Calculated properties

formula  space group  case  method  result  experimental value
CuTaS2  P63mc, no. 186  -  r2SCAN+rVV10  volume per atom 16.0 Å³/atom  -
Ba2Pd2Ge  Fdd2, no. 43  -  r2SCAN meta-GGA  ΔHf -0.71 eV/atom  -
YCrO2S  Imma, no. 74  -  r2SCAN meta-GGA  total magnetic moment per atom 0.00 μB/atom  -
Li2TcI6  C2/m, no. 12  -  optB88-vdW  maximum on-site magnetic moment 2.11 μB; net magnetization 0.00 T; ferromagnetic stabilization energy relative to the lowest competing magnetic order -23 meV per magnetic atom  -
MnV(BO3)2  R-3  -  DFT (PBE)  ΔHf -2.15 eV/atom  -
AgMoF8  P21  -  r2SCAN+U  maximum on-site magnetic moment 0.41 μB; net magnetization 0.00 T; ferromagnetic stabilization energy relative to the lowest competing magnetic order -55 meV per magnetic atom  -
Ag2RuNbO6  R-3  -  r2SCAN meta-GGA  volume per atom 13.1 Å³/atom  -
ZrMn6Sn2Ge2As2  P6/mmm, no. 191  -  r2SCAN meta-GGA  maximum on-site magnetic moment 3.29 μB; net magnetization 0.00 T; magnitude of the spin polarization at the Fermi level 0.0 %; ferromagnetic stabilization energy relative to the lowest competing magnetic order -28 meV per magnetic atom  -
NaPF6  R-3m, no. 166  -  HSE06 hybrid DFT  volume per atom 12.3 Å³/atom  NaPF6 (Fm-3m): volume = 13.79 Å³/atom (diffraction)
Sr2ScPaO6  Fm-3m, no. 225  spin-unpolarized  r2SCAN meta-GGA  volume per atom 15.1 Å³/atom  -
AgFe2OF5  Amm2  -  r2SCAN+U  maximum on-site magnetic moment 3.86 μB; net magnetization 0.00 T; ferromagnetic stabilization energy relative to the lowest competing magnetic order -210.4 meV per magnetic atom  -
MgTiF6  Imma  -  r2SCAN meta-GGA  total magnetic moment per atom 0.00 μB/atom  -